Computed values

Formula; Symmetry; Case; experimental value; Theory; Theoretical electronic band gap [eV]
monoclinic GaSc2Y3Se6; Cm, no. 8; -; -; DFT-HSE06; 0.0
tetragonal Ru5V4Sc; P4/mmm, no. 123; (110) facet, 8.5 Å thick layer; -; HISS; 0.0
tetragonal Y2Si2O7; P4_32_12, no. 96; -; -; LAK; 6.0
trigonal Mg2B; P-3m1, no. 164; (11-20) facet, 7.8 Å thick layer; -; DFT-HSE06; 0.0
Sn2Ge3Se4Te; Cm; (010) surface, 6.1 Å film; -; HISS+SOC; 1.2
monoclinic InZnSiN3; Cc, no. 9; -; -; DFT-HSE06; 2.9
W5RuIr4; P4/mmm; -; -; DFT-HSE06; 0.0
Ca4Zn3Sn; R-3m; -; -; DFT-PBEsol; 0.0
orthorhombic GaNi2Y2; Immm, no. 71; (100) facet, 4.1 Å thick layer; -; DFT-HSE06; 0.0
hexagonal AlNi5; P-62m, no. 189; (10-10) facet, 14.9 Å thick layer; -; HISS; 0.0
rhombohedral WB2; R-3m, no. 166; -; WB2 (P63/mmc): band gap = 0 eV (metallic, no gap); HISS+SOC; 0.0
monoclinic Ba2CN2I2; C2/m, no. 12; -; -; DFT-r2SCAN; 4.0